First-principles data

Crystal & Symmetry & Method & Calculated electronic band gap [eV] & observed \\
\hline
NaLiZnS$_{2}$ & P3m1, #156 & HSE06 & 3.07 & NaLiZnS2 (alloy, P-3m1): band gap = 3.41 eV (UV-Vis transmission) \\
CuBe$_{2}$GaTe$_{4}$ & I$\bar{4}$2m, #121 & HSE06+D3 & 1.53 & - \\
SrH(OH) & P2$_{1}$/m, #11 & HSE06 & 4.55 & - \\
FeNi2B & Pnma & r2SCAN & 0.00 & - \\
HgZnS$_{2}$ & R3m, #160 & HSE06 & 1.39 & - \\
Ti2Pd3 & Cmcm & r2SCAN & 0.00 & - \\
Ba$_{3}$SrI$_{8}$ & Pm, #6 & HSE06 & 4.27 & - \\
MgMnTe$_{2}$ & P$\bar{4}$m2, #115 & HSE06 & 3.23 & - \\
MgGa$_{2}$SnN$_{4}$ & I$\bar{4}$2m, #121 & G0W0 with spin-orbit coupling & 2.62 & - \\
Cs3FeO3 & P21/c & HSE06 & 3.50 & - \\
ScAl$_{2}$F$_{9}$ & P$\bar{3}$m1, #164 & r2SCAN & 7.45 & - \\
MgCN2 & I-42d & GW (G₀W₀@HSE06) & 7.22 & - \\